DFT results

Within r2SCAN+SOC, a La atom occupying a Th lattice site in FeB-type ThSi (1 in 16) is found to have a D(E) averaged from about 0.4 eV below to about 0.4 eV above E_F of 0.658 states/eV per atom. the C40 TaSi₂ (112̄0) surface (#180) (8.7 Å film) was studied in GGA-PBEsol, where its mean NN distance equals 2.536 angstrom, its slab thickness between the outermost nuclei equals 7.176 angstrom and its minimum distance between any two atoms equals 2.486 angstrom. the CoCu (101̄0) surface (#194) (4.3 Å film) was studied in RPBE, where its D(E) averaged from about 0.2 eV below to about 0.2 eV above E_F equals 0.791 states/eV per atom, its spin polarization P close to the Fermi level equals -60.40 % and its maximum site-projected spin moment equals 1.708 μB. Within GGA-PBE, Ni₃Te₂ (#11) is found to have a unit-cell edge length a of 6.125 angstrom, a lattice constant b of 3.820 angstrom, a cell parameter along the c axis of 7.577 angstrom, a density ρ of 8.082 g/cm3, a mean NN distance of 2.547 angstrom and a cell angle beta (conventional cell) of 91.43 °. When Ni3Te2 (P21/m) is measured, a = 7.538, b = 3.793, c = 6.088 Å (database entry of the structure in J. Alloys Compd. 376, on the paper's own axes). An atomically thin sheet of Hf₃ZrSSe₇ (#8) (2 layers) was studied in PBE+D3(BJ), where its cleavage energy equals 0.48 J/m^2. Within HSE06@PBE, an atomically thin sheet of AgP₂SbSe₆ (#5) (2 layers) is found to have a conduction band minimum below the vacuum level of 3.83 eV. rock-salt MgSe was studied in r²SCAN, where its unit-cell edge length a equals 5.464 angstrom, its density ρ equals 4.205 g/cm3, its mean NN distance equals 2.732 angstrom and its average distance d_avg from Mg to the 6 nearest atoms equals 2.732 angstrom. In experiments on it, a = 5.45 Å (rock-salt, 298 K) and the density is 4.2 g/cm³ (rock salt). the CdZn₂S₂Se (100) surface (#44) (4.0 Å film) was studied in HSE06@PBE, where its valence band maximum below the vacuum level equals 6.56 eV.